{"compound": "tetragonal Ba2ZrPbO6", "space_group": "P4/mmm", "method": "WC", "atomic volume [Å³ per atom]": 15.3}
{"compound": "orthorhombic PtPdSi2", "space_group": "Pmn2_1", "system": "-3% uniaxial deformation along [100]", "method": "DFT-LDA", "atomic volume [Å³ per atom]": 14.4}
{"compound": "delafossite LaCuO2", "space_group": "R-3m", "experiment": "volume 18.10 Å³/atom (diffraction)", "method": "r2SCAN meta-GGA", "atomic volume [Å³ per atom]": 18.1}
{"compound": "4H-Ge", "space_group": "P6_3/mmc", "system": "(10-10)-plane biaxial strain: +1.5%", "experiment": "unstrained Ge (Fd-3m): volume 22.63 Å³/atom (298 K, diffraction)", "method": "DFT (PBEsol)", "atomic volume [Å³ per atom]": 23.5}
{"compound": "BaTiO3", "space_group": "Amm2", "system": "+2.4% biaxial strain in the (001) plane", "experiment": "unstrained BaTiO3 (Amm2): volume 12.87 Å³/atom (diffraction)", "method": "DFT (PBEsol)", "atomic volume [Å³ per atom]": 13.3}
{"compound": "Nb2O5", "space_group": "Cmmm", "experiment": "Nb2O5 (C2/c): volume 11.91 Å³/atom (diffraction)", "method": "DFT (PBE)", "atomic volume [Å³ per atom]": 14.1}
{"compound": "MoP", "space_group": "P63/mmc", "system": "started as P63/mmc", "experiment": "MoP (P-6m2): volume 14.35 Å³/atom (diffraction)", "method": "DFT (PBEsol)", "atomic volume [Å³ per atom]": 14.1}
{"compound": "MgLiN", "space_group": "F-43m", "method": "LAK", "atomic volume [Å³ per atom]": 10.1}